{"formula": "Mn2NiCuBiSb", "sg": "Pmm2", "case": "(1,1) superlattice", "xc": "SevenNet-0 (machine-learned potential)", "G_VRH [GPa]": 22.38, "Hill-averaged Young's modulus [GPa]": 61.93, "max. Γ phonon freq. (computed cell) [cm⁻¹]": 202.0}
{"formula": "VNbO4", "sg": "I-4m2", "xc": "PBE", "remark": "doubtful: it includes the strain energy of another functional's geometry", "ΔHf [eV/atom]": -2.43}
{"formula": "MnPtTeSe", "sg": "Pmma", "case": "(1,1) superlattice", "xc": "r²SCAN", "remark": "not the ground state", "net magnetization [μ_B/atom]": 0.97}
{"formula": "AlInPBr", "sg": "Pm", "case": "(4,4) superlattice", "xc": "revTPSS", "remark": "doubtful: it includes the strain energy of another functional's geometry", "ΔHf [eV/atom]": -0.23}
{"formula": "ScGaInN3", "sg": "Pc", "case": "(2,2) superlattice", "xc": "PBE", "remark": "doubtful: the cell isn't fully relaxed", "ΔHf [eV/atom]": -0.65}
{"formula": "rutile titania", "sg": "P42/mnm", "xc": "PBE", "K0 [GPa]": 210, "lab value": "bulk modulus 210.6 GPa (rutile, 298 K, Reuss value from single-crystal elastic constants)"}
{"formula": "TaV", "sg": "Cmme", "case": "(2,2) superlattice", "xc": "PBE", "ρ [g/cm³]": 12.03, "avg. NN distance rNN [Å]": 2.585, "cell length a [Å]": 3.223, "lattice parameter b [Å]": 4.587, "c lattice constant [Å]": 8.658, "average distance from V to its 8 nearest neighbors [Å]": 2.694}
{"formula": "In2NSb", "sg": "P-4m2", "xc": "LDA", "DOS within ~0.4 eV of EF [states/eV per atom]": 0.445}
{"formula": "MgSn2I3Br3", "sg": "P-31m", "case": "(2,2) superlattice", "xc": "LDA", "cell volume per atom [Å³ per atom]": 32.8}
{"formula": "Li2AgBi", "sg": "F-43m", "xc": "PBEsol", "ΔHf [eV/atom]": -0.38}
{"formula": "Ta4NbVN6", "sg": "P-6", "case": "1 + 1 superlattice", "xc": "SevenNet-0 (machine-learned potential)", "ΔHf [eV/atom]": -0.91}
{"formula": "NaLiTi4O6", "sg": "P-3m1", "case": "(2,2) superlattice", "xc": "PBE", "remark": "doubtful: the average over energy may be far from the value at the Fermi level itself, and can even change the other way", "DOS within ~0.4 eV of EF [states/eV per atom]": 0.345}
{"formula": "GeBiSbS4", "case": "free-standing 2D crystal", "xc": "rSCAN", "remark": "doubtful", "electron affinity (EA) [eV]": 6.08}
{"formula": "ordered K0.5Na0.5Au", "sg": "P4/mmm", "xc": "LDA", "ΔHf [eV/atom]": -0.16}
{"formula": "ZnAlPS", "sg": "R3m", "xc": "SevenNet-l3i5 (machine-learned potential)", "cell volume per atom [Å³ per atom]": 20.5}
{"formula": "BaPbHfSnO6", "sg": "P4/mmm", "case": "(2,2) superlattice", "xc": "r²SCAN", "ΔHf [eV/atom]": -2.67}
{"formula": "Zr3Nb3Hg2", "sg": "P321", "case": "3 + 3 superlattice", "xc": "PBEsol", "ρ [g/cm³]": 10.19, "avg. NN distance rNN [Å]": 2.736, "cell length a [Å]": 7.592, "c lattice constant [Å]": 9.338, "average distance from Zr to its 14 nearest neighbors [Å]": 3.157, "average distance from Nb to its 14 nearest neighbors [Å]": 3.093}
{"formula": "GeZrO4", "sg": "Pc", "xc": "r²SCAN", "remark": "doubtful: it includes the strain energy of another functional's geometry", "ΔHf [eV/atom]": -2.78}
{"formula": "ordered Zr0.5Hf0.5Ge", "sg": "Pmmm", "xc": "PBE", "ρ [g/cm³]": 8.985, "avg. NN distance rNN [Å]": 2.758, "cell length a [Å]": 3.830, "lattice parameter b [Å]": 3.968, "c lattice constant [Å]": 5.046, "average distance from Hf to its 4 nearest neighbors [Å]": 2.758}
{"formula": "Sr2ZrTiO6", "sg": "P4/mmm", "case": "(2,2) superlattice", "xc": "PBEsol+U", "remark": "doubtful", "orientationally averaged effective hole mass (harmonic average) [mₑ]": 1.380}
{"formula": "ordered AlSe0.5S0.5", "case": "free-standing 2D crystal, 2L, parallel, top-layer Se over bottom-layer S", "xc": "PW91", "remark": "doubtful", "ionization potential [eV]": 5.98}
{"formula": "NbSSe", "case": "free-standing 2D crystal, 180°-twisted bilayer, Se-on-S stacking", "xc": "LDA", "DOS within ~0.2 eV of EF [states/eV per atom]": 0.903}
{"formula": "Fe2Co3Pt3", "sg": "P-4m2", "xc": "PBEsol", "net magnetization [μ_B/atom]": 1.53}
{"formula": "A15 Nb3Pt", "sg": "Pm-3n", "xc": "SevenNet-l3i5 (machine-learned potential)", "cell volume per atom [Å³ per atom]": 17.6, "lab value": "volume 16.96 Å³/atom (diffraction)"}
{"formula": "FeNiSeTe", "sg": "P-6m2", "case": "(4,4) superlattice", "xc": "PBE", "net magnetization [μ_B/atom]": 0.55}
{"formula": "InS", "case": "sheet", "xc": "RPBE", "calculated energy gap [eV]": 1.94}
{"formula": "Be2YNbSi2", "sg": "P-3m1", "xc": "PBE", "cell length a [Å]": 3.739, "c lattice constant [Å]": 7.423, "ρ [g/cm³]": 4.731, "avg. NN distance rNN [Å]": 2.378, "average distance from Si to its 3 nearest neighbors [Å]": 2.162}
{"formula": "NbSeTe", "case": "free-standing 2D crystal", "xc": "SCAN", "DOS within ~0.2 eV of EF [states/eV per atom]": 0.976}
{"formula": "ordered AlSb0.5As0.5", "sg": "Pmn21", "case": "(2,2) superlattice", "xc": "PBE", "cell volume per atom [Å³ per atom]": 26.7}
{"formula": "InGaSe2", "case": "sheet, two layers, turned 180°, Se over In", "xc": "HSEsol", "calculated lowest direct bandgap [eV]": 1.844}
{"formula": "ordered GaSe0.5S0.5", "case": "free-standing 2D crystal, 180°-twisted bilayer, S-on-Se stacking", "xc": "HSE06@PBE", "calculated lowest direct bandgap [eV]": 2.733}
{"formula": "MgInNb6", "sg": "Pm-3", "case": "(1,1) superlattice", "xc": "WC", "remark": "doubtful: it includes the strain energy of another functional's geometry", "ΔHf [eV/atom]": 0.16}